r2SCAN+rVV10 run on Cu16Cd8Sn7TcTe24Se8 [Cm] finished: V/N = 28.0 Å^3/atom
r2SCAN run on ZrAl3-type MnPd3(114) surface finished: workfunction = 4.76 eV
r2SCAN run on Rh2Ir3 [I4/mmm] finished: V/N = 14.0 Å^3/atom
r2SCAN+rVV10 run on Mg4HgS5 [I4/m] finished: E_form = -1.34 eV atom⁻¹
a search for surface states (r2SCAN) run on rock-salt ZnO finished: surface band gap (semilocal DFT) = 1.43 eV
HSE06 run on Li4SrCu3F12 [Im-3] finished: calculated minimum direct band gap = 5.74 eV
r2SCAN+rVV10 run on SrNb2Se4 [Pbcm] finished: bulk modulus K = 71 GPa
r2SCAN with the RPA's correction run on Li2MgZr2N4 [R-3m], neutral point defect v_N finished: V_N formation energy (RPA-corrected) = 4.00 eV
r2SCAN+U run on NiPa2O6 [P321] finished: V/N = 13.4 Å^3/atom
r2SCAN+rVV10 run on MgZn2Cl6 [C2/c] finished: V/N = 22.7 Å^3/atom
r2SCAN+U run on AgMo3O10 [P2/c] finished: modulus of rigidity = 25 GPa, elastic modulus = 63 GPa
r2SCAN run on CaLaAl2Si2 [P-6m2] finished: E_form = -0.57 eV atom⁻¹
r2SCAN+U run on Ca10Ti9H4O26 [Pm] finished: V/N = 11.5 Å^3/atom
r2SCAN run on RbAsF6 [R-3m] finished: net magnetic moment μ = 0.00 Bohr magnetons per atom
GW (G₀W₀@r2SCAN) run on Li2Mg12InGaS16 [P4/mmm], start: r²SCAN finished: calculated bandgap energy = 3.35 eV
PBEsol run on MgPt2Al2(001) surface [I4/mmm] finished: specific surface energy = 1.49 J/m^2
band alignment in G0W0 (on r2SCAN's bands) run on InCrNbO7(0001) surface [R-3] finished: E_vac − E_VBM at the G0W0 level = 10.46 eV, one-shot GW electron affinity at the most stable facet = 6.53 eV
HSE06 run on LiZn2BS4 [Pmc21] finished: calculated minimum direct band gap = 4.33 eV, mass density = 3.29 g/cc, E_compound − E_competing phases = 16 meV per atom
r2SCAN+rVV10 run on NaBiO3 [P-1] finished: V/N = 14.4 Å^3/atom; vs experiment: NaBiO3 (R-3): volume = 14.30 Å³/atom (diffraction)
r2SCAN run on Sc2O3 [Pnma], spin-restricted finished: E_form = -3.75 eV atom⁻¹; vs experiment: Sc2O3 (Ia-3): formation enthalpy = -455.4 kcal/mol (298 K)
r2SCAN run on CdRh2S4 [Fd-3m] finished: E_form = -0.69 eV atom⁻¹
DD-RSH-CAM with spin-orbit coupling run on Mg3ZrS4 [P6_3/mmc] finished: offset of the lowest direct gap above the band gap calculated with DD-RSH-CAM = 0.76 eV
r2SCAN+rVV10 run on BiGaO3 [P4mm] finished: net magnetic moment μ = 0.00 Bohr magnetons per atom
r2SCAN run on MnGa15As15Se [R3m] finished: net magnetic moment μ = 0.00 Bohr magnetons per atom